Ti3Cu4 (I4/mmm): calculated and measured properties

Lattice constant c
- calculated, GGA-PBEsol: 19.59 Å
- calculated, r²SCAN: 19.79 Å
- lab: 19.94 Å (tetragonal)
- lab: 19.964 Å (Ti3Cu4 type)

Lattice constant a
- calculated, GGA-PBEsol: 3.097 Å
- calculated, r²SCAN: 3.114 Å
- lab: 3.12 Å (diffraction)
- lab: 3.13 Å (tetragonal)

Volume
- calculated, GGA-PBE: 14.07 Å³/atom
- calculated, GGA-PBEsol: 13.43 Å³/atom
- calculated, r²SCAN: 13.74 Å³/atom
- calculated, BEEF-vdW: 14.24 Å³/atom
- calculated, PET-OMat-S (machine-learned potential): 13.96 Å³/atom
- calculated, GAM: 14.47 Å³/atom
- calculated, MS-B86bl: 13.76 Å³/atom
- calculated, MACE-MPA-0 (machine-learned potential): 14.02 Å³/atom
- calculated, AM05: 13.47 Å³/atom
- calculated, r2SCAN+rVV10: 13.56 Å³/atom
- calculated, DFT-LDA: 13.03 Å³/atom
- calculated, HSE: 13.88 Å³/atom
- calculated, HISS: 13.8 Å³/atom
- calculated, SevenNet-l3i5 (machine-learned potential): 13.98 Å³/atom
- lab: 13.86 Å³/atom (diffraction)

Formation energy
- calculated, SevenNet-l3i5 (machine-learned potential): -0.149 eV/atom
- calculated, r²SCAN: -0.14 eV/atom
- calculated, r2SCAN+rVV10: -0.148 eV/atom
- calculated, DFT-LDA: -0.137 eV/atom
- calculated, BEEF-vdW: -0.113 eV/atom
- calculated, MS-B86bl: -0.163 eV/atom
- calculated, GAM: -0.032 eV/atom
- calculated, MACE-MPA-0 (machine-learned potential): -0.128 eV/atom
- calculated, HSE: -0.116 eV/atom
- calculated, GGA-PBE: -0.139 eV/atom
- calculated, GGA-PBEsol: -0.144 eV/atom
- calculated, AM05: -0.125 eV/atom
- calculated, PET-OMat-S (machine-learned potential): -0.135 eV/atom
- lab: -68 kJ/mol, or -0.1 eV/atom (formation enthalpy, calorimetry)